Calculated properties

According to r²SCAN, nickel has a C12 of 174.6 GPa, a C44 of 145.0 GPa, a maximum local spin moment of 0.738 Bohr magnetons, a ν (Hill average) of 0.291, an aggregate compressional wave velocity V_P of 6.256 km/s and a polycrystalline shear wave velocity of 3.398 km/s. When it is measured, the C12 is 150 GPa (fcc, single crystal, 300 K), the C44 is 118.5 GPa (single crystal, 298 K, demagnetised), the ordered moment is 0.6 μB (fcc, for Ni, 0 K, neutron diffraction), the Poisson's ratio is 0.31 (293 K), the longitudinal speed of sound is 6040 m/s (298 K) and the transverse speed of sound is 3 km/s (polycrystal, 295 K).